Simulation summary

With PBE+D3(BJ), we obtain for ZrMo₃S₈ in #187 a ΔHf of -1.05 eV/atom.
With PBE+U, we obtain for Ba4Fe2O7 in P21/c a ΔHf of -2.55 eV/atom.
Calculations on an atomically thin sheet of ordered W₀.₅Mo₀.₅Te₂ with GGA-PBE yield a ΔHf of -0.19 eV/atom.
With MACE-MPA-0 (machine-learned potential), we obtain for Cd3HgO4 in C2/m a ΔHf of -0.93 eV/atom.
Calculations on MnFePt₃Ni₃ in #99 with GGA-PBE yield a ΔHf of -0.18 eV/atom.
Calculations on ordered W₀.₃₇₅Mo₀.₆₂₅N in #187 with MACE-MPA-0 (machine-learned potential) yield a ΔHf of -0.35 eV/atom.
Calculations on GdNb₂Fe₁₀ in #71 with PBE+U yield a ΔHf of -0.01 eV/atom.
With rSCAN, we obtain for Ru₃Co in #25 (remark: doubtful: it includes the strain energy of another functional's geometry) a ΔHf of 0.13 eV/atom.
With r2SCAN meta-GGA, we obtain for SbBP₂ in #156 a ΔHf of 0.12 eV/atom.
Calculations on TiSeTe in #187 with r2SCAN+rVV10 yield a ΔHf of -0.91 eV/atom.
Calculations on Sn₂Si₅ in #160 with GGA-PBEsol yield a ΔHf of 0.15 eV/atom.
Calculations on MgHfSi₂O₇ in #5 with GGA-PBE yield a ΔHf of -3.02 eV/atom.
With GGA-PBE, we obtain for FeB-type hafnium monosilicide (remark: doubtful: it includes the strain energy of another functional's geometry) a ΔHf of -0.80 eV/atom. In the lab, it shows a formation enthalpy of -142 kJ/mol, or -0.737 eV/atom (298 K).
With PET-OMat-S (machine-learned potential), we obtain for LiSbS₂ in #47 a ΔHf of -0.45 eV/atom.
Calculations on HfSSe in P-3m1 (P-3m1 order with 12% unlike pairs) with r2SCAN+D3(BJ) yield a ΔHf of -1.72 eV/atom.
With LAK, we obtain for ZrPtSe₄ in #10 (remark: doubtful: it includes the strain energy of another functional's geometry) a ΔHf of -0.81 eV/atom.
With PBE+U, we obtain for Na₂NiSi₂O₆ in #43 a ΔHf of -2.58 eV/atom.
With GGA-PBEsol, we obtain for Li₂NbTaO₆ in #148 (R-3 order with 0% unlike pairs) (remark: doubtful: it includes the strain energy of another functional's geometry) a ΔHf of -2.70 eV/atom.
With GGA-PBE, we obtain for a sheet of TiSnS4 a ΔHf of -0.78 eV/atom.
With PET-OMat-S (machine-learned potential), we obtain for CoCuGa₆ in #187 a ΔHf of -0.01 eV/atom.
With LAK, we obtain for Ag₂CuSn in #11 (remark: doubtful: it includes the strain energy of another functional's geometry) a ΔHf of 0.24 eV/atom.
Calculations on CrB-type YbSi in #63 with GGA-PBEsol yield a ΔHf of -0.71 eV/atom. Measurements on it find a formation enthalpy of -102.2 kJ/mol (298 K, Knudsen effusion mass spectrometry and weight loss).
With GGA-PBE, we obtain for Pb4SnTe5 in I4/mmm a ΔHf of -0.39 eV/atom.
With optB86b-vdW, we obtain for Fe₂Co in #69 a ΔHf of 0.00 eV/atom.
With r2SCAN meta-GGA, we obtain for TaNbC in P3m1 a ΔHf of -0.68 eV/atom.
Calculations on an atomically thin sheet of GeBiSbTe₄ with r2SCAN meta-GGA yield a ΔHf of -0.13 eV/atom.
With BLYP, we obtain for NbRuC in #189 (remark: doubtful: it includes the strain energy of another functional's geometry) a ΔHf of 0.09 eV/atom.
With revPBE, we obtain for InB₅As₆ in #38 (remark: doubtful: it includes the strain energy of another functional's geometry) a ΔHf of 0.56 eV/atom.
Calculations on K2NiF4-type dicalcium germanate with GGA-PBEsol yield a ΔHf of -2.56 eV/atom.
With LAK, we obtain for ZrMoCN in #160 a ΔHf of -0.77 eV/atom.
Calculations on Mg₄NSbCl₂ in #119 with PET-OMAD-S (machine-learned potential) yield a ΔHf of -0.87 eV/atom.
With MACE-MPA-0 (machine-learned potential), we obtain for karrooite (magnesium dititanate) in #63 a ΔHf of -3.16 eV/atom. When it is measured, the formation enthalpy is -2509.3 kJ/mol (298 K, solution calorimetry).